NbNi2Zr3 [Fd-3m, no. 227] was studied in DFT (PBE), where its total magnetic moment per atom equals 0.00 Bohr magnetons per atom.
Experiment gives unstrained CrNb3S6 (sqrt3 x sqrt3 Cr-intercalated 2H-NbS2, P6322) a saturation moment per atom of 0.268 μB (single crystal, 2 K, M(H) magnetometry). CrNb3S6 [P6322] (+1.5% biaxial strain in the (10-10) plane) was studied in BLYP, where its total magnetic moment per atom equals 0.30 Bohr magnetons per atom.
In experiments on Ni2MnSn (Fm-3m), the saturation moment per atom is 0.995 μB (L2_1 Heusler). Heusler Ni2MnSn [Fm-3m] was studied in r2SCAN meta-GGA, where its total magnetic moment per atom equals 1.11 Bohr magnetons per atom.
Within DFT (PBEsol), RhCoAs [Pnma] (+3.6% uniaxial strain along [010]) is found to have a total magnetic moment per atom of 0.11 Bohr magnetons per atom.
CoEu4Sn12 [Im-3m, no. 229] was studied in PBE+U, where its total magnetic moment per atom equals 1.74 Bohr magnetons per atom.
As measured, Ni (Fm-3m) has a saturation moment per atom of 0.6 μB (bulk). Within WC, nickel [Fm-3m, no. 225] is found to have a total magnetic moment per atom of 0.66 Bohr magnetons per atom.
AsBiMnV [P3m1, no. 156] (at the lattice parameters of MnVAsSb) was studied in WC, where its total magnetic moment per atom equals 0.87 Bohr magnetons per atom.
Lu3Gd2Tl3 [P63/mcm] was studied in PBE+U, where its total magnetic moment per atom equals 0.00 Bohr magnetons per atom.